Calculated properties

Within DFT (PBE), cubic V2Zr (#227) (on the lattice of ZrMn2) is found to have a density of states N(E) averaged over approximately E_F ± 0.2 eV of 1.341 states/eV per atom.

tetragonal WTeO6 (#99) was studied in revTPSS (remark: doubtful), where its reciprocal of the direction-averaged inverse hole effective mass equals 1.492 m0.

Within GW (G₀W₀@PBE), alpha-Ga2O3 (#167) is found to have a calculated smallest valence-to-conduction band gap at the same k-point of 4.753 eV. Experimentally, Ga2O3 (R-3c) has a smallest direct gap of 5.3 eV (α (corundum)).

Within DFT (PBEsol), orthorhombic Ni3PtCo3Fe (#25) (+1.2% uniaxial strain along [010]) is found to have a longest Co bond length in the first coordination shell of 2.598 Å and a mean transverse normal strain of -0.286 %.

A15 V3Si (#223) was studied in PET-OMAD-S (machine-learned potential), where its atomic volume equals 13 A^3/atom. Measurements on it find a volume of 13.30 Å³/atom (diffraction).

orthorhombic NiPtFeMn (#47) was studied in r2SCAN+rVV10, where its density of states N(E) averaged over approximately E_F ± 0.4 eV equals 0.618 states/eV per atom and its largest atomic spin magnetic moment equals 3.638 μB.

orthorhombic Cu2CaBaO4 (#38) (at 2 GPa) was studied in WC, where its calculated band-gap energy equals 0.0 eV.

A nanosheet of InTe was studied in PBE0@PBE, where its calculated smallest valence-to-conduction band gap at the same k-point equals 2.928 eV.

GaAl2P3 (C222) (-2% biaxial strain in the (010) plane) was studied in DFT (PBEsol), where its longest Al bond length in the first coordination shell equals 2.352 Å and its ε_⊥ (normal to the (010) plane) equals 1.954 %.

Within r2SCAN meta-GGA, orthorhombic Ti2ZrHf2N5 (#44) is found to have an atomic volume of 11 A^3/atom.

Ba2TiZrO6 (P4/mmm) (+1% uniaxial strain along [100]) was studied in r2SCAN meta-GGA, where its m_e* equals 0.68 m0.

Within DFT (PBE), tetragonal Sn3Ti2O10 (#136) is found to have a m_e* of 0.88 m0.

trigonal Sn4S5Se3 (#156) (+2% biaxial strain in the (0001) plane) was studied in PET-OMat-S+D3(BJ) (machine-learned potential), where its atomic volume equals 24 A^3/atom.

zeta-Zn13Fe (+1.5% shear strain between [100] and [010]) was studied in DFT (PBEsol), where its density of states N(E) averaged over approximately E_F ± 0.4 eV equals 0.296 states/eV per atom, its E_strain equals 0.654 meV atom⁻¹ and its shear stress τ equals 1.001 GPa.

Within DFT (PBE), rhombohedral SnGaS2 (#166) (at 7.5 GPa) is found to have a cell parameter a of 3.750 Å, a lattice parameter c of 19.15 Å, a ρ_calc of 5.395 g/cc, an average nearest-neighbour interatomic distance of 2.645 Å and an average S-site bond length (6 nearest neighbors) of 2.693 Å.

Within HSE06@PBE, rhombohedral NbTaLi2S6 (#146) (+2% biaxial strain in the (0001) plane, other dimensions held) is found to have a calculated smallest valence-to-conduction band gap at the same k-point of 1.970 eV.